Q: What does PET-OMat-S (machine-learned potential) give for Ti2ZrNbSi4 (Pm, #6)?
A: The modulus of rigidity (Hill average) is 98.04 GPa and the Hill-averaged Young's modulus is 241.8 GPa.

Q: What does SevenNet-l3i5 (machine-learned potential) give for CoSn (Pm-3m, #221)?
A: The modulus of rigidity (Hill average) is 25.43 GPa, the Hill-averaged Young's modulus is 72.34 GPa, the second-order elastic constant C11 is 172.9 GPa, the second-order elastic constant C12 is 145.7 GPa, the second-order elastic constant C44 is 38.61 GPa and the Poisson's ratio ν_H in the Hill approximation is 0.422.

Task: estimate the PET-OMat-S (machine-learned potential) result for Nb2TiTaO8 (Cm, #8).
Answer: modulus of rigidity (Hill average) 51.87 GPa, Hill-averaged Young's modulus 140.5 GPa, Poisson's ratio ν_H in the Hill approximation 0.355, longitudinal acoustic velocity (polycrystalline average) 6.467 km s⁻¹, transverse acoustic velocity v_T in polycrystalline form 3.068 km s⁻¹ and θ_D from elastic constants 430.2 K

Task: estimate the MACE-MPA-0 (machine-learned potential) result for Ba2BiTaS6 (Fm-3m) (at 4 GPa).
Answer: modulus of rigidity (Hill average) 23.13 GPa, Hill-averaged Young's modulus 62.08 GPa, second-order elastic constant C11 130.4 GPa, second-order elastic constant C12 33.08 GPa and second-order elastic constant C44 13.34 GPa

Q: What does PET-MAD-S 1.6 (machine-learned potential) give for AgSe (F-43m)?
A: The modulus of rigidity (Hill average) is 4.21 GPa, the Hill-averaged Young's modulus is 12.32 GPa, the second-order elastic constant C11 is 61.05 GPa, the second-order elastic constant C12 is 57.81 GPa, the second-order elastic constant C44 is 7.79 GPa and the Poisson's ratio ν_H in the Hill approximation is 0.465.

Q: What does PET-OMat-S (machine-learned potential) give for HgTe (F-43m)?
A: The modulus of rigidity (Hill average) is 17.60 GPa, the Hill-averaged Young's modulus is 45.36 GPa, the second-order elastic constant C11 is 50.37 GPa, the second-order elastic constant C12 is 28.53 GPa, the second-order elastic constant C44 is 24.23 GPa and the Poisson's ratio ν_H in the Hill approximation is 0.289.
As measured, it has a shear modulus of 14.7 GPa, a Young's modulus of 39.4 GPa (290 K, Hill average from single-crystal stiffnesses), a C11 of 54.8 GPa (zincblende, 290 K), a C12 of 35.8 GPa (zincblende, 300 K), a C44 of 20.4 GPa (single crystal, 290 K) and a Poisson's ratio of 0.344 (isotropic average of measured elastic constants).

Q: What does MACE-MPA-0 (machine-learned potential) give for VSiC2 (P3m1, #156)?
A: The modulus of rigidity (Hill average) is 72.14 GPa, the Hill-averaged Young's modulus is 188.1 GPa, the second-order elastic constant C11 is 323.7 GPa, the second-order elastic constant C12 is 136.9 GPa, the second-order elastic constant C13 is 108.2 GPa and the second-order elastic constant C33 is 170.8 GPa.

Q: What does PET-OMat-S+D3(BJ) (machine-learned potential) give for indium monosulfide (InS) (R3m, #160)?
A: The modulus of rigidity (Hill average) is 17.60 GPa, the Hill-averaged Young's modulus is 43.90 GPa, the second-order elastic constant C11 is 73.29 GPa, the second-order elastic constant C12 is 19.04 GPa, the second-order elastic constant C13 is 12.21 GPa and the second-order elastic constant C33 is 40.02 GPa.

Task: estimate the SevenNet-l3i5 (machine-learned potential) result for vacancy-ordered double perovskite Cs2MoCl6 (Fm-3m).
Answer: modulus of rigidity (Hill average) 4.11 GPa, Hill-averaged Young's modulus 10.90 GPa, second-order elastic constant C11 13.91 GPa, second-order elastic constant C12 8.62 GPa, second-order elastic constant C44 5.52 GPa and Poisson's ratio ν_H in the Hill approximation 0.325

Task: estimate the DFT (PBEsol) result for zincblende cadmium selenide (F-43m, #216).
Answer: modulus of rigidity (Hill average) 15.67 GPa, Hill-averaged Young's modulus 42.78 GPa and energy relative to wurtzite -1.13 meV/atom
Measurements on CdSe (F-43m) find a Young's modulus of 53 GPa (film, on GaSb (211)B substrate, nanoindentation). Measurements on CdSe (P63mc) find a shear modulus of 15 GPa (polycrystal, 298 K).

Q: What does DFT (r2SCAN) give for calcium hexaboride (CaB6) (Pm-3m, #221)?
A: The modulus of rigidity (Hill average) is 91.84 GPa, the Hill-averaged Young's modulus is 229.9 GPa, the second-order elastic constant C11 is 450.3 GPa, the second-order elastic constant C12 is 6.39 GPa and the second-order elastic constant C44 is 45.97 GPa.
Measurements on it find a Young's modulus of 451 GPa (298 K).

Q: What does PET-OMat-S (machine-learned potential) give for ordered Cd0.875Mg0.125Se (P3m1, #156)?
A: The modulus of rigidity (Hill average) is 15.79 GPa, the Hill-averaged Young's modulus is 42.45 GPa, the second-order elastic constant C11 is 67.75 GPa, the second-order elastic constant C12 is 37.53 GPa, the second-order elastic constant C13 is 30.82 GPa and the second-order elastic constant C33 is 73.73 GPa.